## SrPdGa11 [C2/m]
DFT-r2SCAN results
mean atomic volume: 19 Å³ per atom

## PrCo₈P₅ (praseodymium cobalt phosphide) [Pmmn, No. 59]
DFT-r2SCAN results
mean atomic volume: 12 Å³ per atom

## Y₂Ru₅AlSi₂ (yttrium ruthenium aluminum silicide) [P4/mbm, No. 127]
DFT-r2SCAN results
mean atomic volume: 16 Å³ per atom

## V₄Mo₂Al₃C₃ (vanadium molybdenum aluminum carbide) [C2/c, No. 15]
DFT-r2SCAN results
mean atomic volume: 12 Å³ per atom

## Tl₉CeTe₆ (thallium cerium telluride) [I4/m, No. 87]
r2SCAN+rVV10 results
mean atomic volume: 33 Å³ per atom

## K6O(SO4)2 [Fm-3m]
DFT-r2SCAN results
mean atomic volume: 18 Å³ per atom

## KCr2Se4 [P2/m]
r2SCAN+rVV10 results
mean atomic volume: 25 Å³ per atom

## NbNiGe (niobium nickel germanide) [I4/mmm, No. 139]
DFT-r2SCAN results
mean atomic volume: 14 Å³ per atom

## Zr-Mn-Cu compound Zr₆MnCu [I4/mmm, No. 139]
DFT-r2SCAN results
mean atomic volume: 20 Å³ per atom

## K₄Nb₂S₁₁ (potassium niobium sulfide) [Pca2₁, No. 29]
r2SCAN+rVV10 results
mean atomic volume: 25 Å³ per atom
measured: volume 25.87 Å³/atom (293 K, diffraction)

## Ba2Zn3InAl4 [P-4m2]
DFT-r2SCAN results
mean atomic volume: 23 Å³ per atom

## Y-Ni-Zn compound YNi₄Zn [P6̄m2, No. 187]
DFT-r2SCAN results
mean atomic volume: 14 Å³ per atom